Computed values

Within r2SCAN+SOC, BInNbTi₂ (space group P4/mmm) is found to have a density of states within about 0.2 eV of the Fermi level of 0.692 states/eV per atom.
Within HSE06+BSE, Cu₂MgS₄Si (space group Pmn2₁) is found to have a refractive index at 589 nm with excitons of 2.604.
thortveitite-type As₂Co₂O₇ (pressure: 15 GPa) was studied in DFT (PBEsol), where its lowest optical phonon at the zone centre (negative if imaginary) equals -122.8 cm⁻¹.
Pb₃SnTe₄ (space group C2/m) was studied in DFT-LDA, where its bulk modulus equals 49 GPa.
IrN2 (space group P21/c) (-1.2% biaxial strain in the (010) plane) was studied in DFT (PBEsol), where its energy relative to the unstrained cell equals 7.935 meV/atom and its mean in-plane stress, positive in tension equals -12.03 GPa.
Ti2BN (space group Cmcm) (+2.25% shear strain between [100] and [010]) was studied in PET-OMat-S (machine-learned potential) (remark: without LO-TO splitting), where its highest zone-center phonon equals 819 cm⁻¹.
Within OFR2, Ta2WTi (space group Fm-3m) is found to have a density of states within about 0.2 eV of the Fermi level of 1.453 states/eV per atom.
Within DFT (r2SCAN), Co₂GaSc₃ (space group P4/mmm) (uniaxial strain ε = -1.2% along [001]) is found to have a density of states within about 0.2 eV of the Fermi level of 0.383 states/eV per atom, a spin polarisation near the Fermi level of 33.22 %, a largest spin moment on one atom of 1.344 μB, an energy relative to the unstrained cell of 0.990 meV/atom and a uniaxial stress, positive in tension of -1.488 GPa.
Within DFT-LDA, CSiSn (space group Imm2) (+2.4% biaxial strain in (001), no Poisson relaxation) is found to have a density of states within about 0.2 eV of the Fermi level of 0.181 states/eV per atom, an energy relative to the unstrained cell of 15.12 meV/atom and a mean in-plane stress, positive in tension of 5.778 GPa.
Au₃Ca₂ (space group P3̄m1) was studied in HISS, where its calculated band gap equals 0.00 eV.
InNi (space group P6₃/mmc) was studied in DFT (r2SCAN), where its volume equals 17.3 Å³ per atom.
CaGa₂Te₄ (space group Cccm) was studied in DFT (r2SCAN), where its hole mass (harmonic mean over directions) equals 0.458 m_e and its highest zone-centre vibration of the computed cell equals 239.5 cm⁻¹.
Within DFT (PBEsol), MnIr3Al2 (space group P-3m1) is found to have a volume of 13.4 Å³ per atom.
Ti2VAlC2 (space group P3m1) (on the lattice of Ti2NbAlC2) was studied in DFT (r2SCAN) (remark: doubtful), where its resistivity from phonons at 300 K (in the basal plane) equals 31.19 μΩ cm, its resistivity from phonons at 300 K (along c) equals 152.1 μΩ cm, its electron-phonon coupling constant λ equals 0.178 and its electrons' mean free path at 300 K equals 9.047 nm.
Experimentally, CoHO2 (P63/mmc) has a volume of 7.77 Å³/atom (diffraction). CoHO₂ (space group Cmc2₁) was studied in rVV10, where its volume equals 8.2 Å³ per atom.
ORb₂Se₂Zn₂ (space group C2/m) was studied in DFT-LDA, where its volume equals 22.5 Å³ per atom.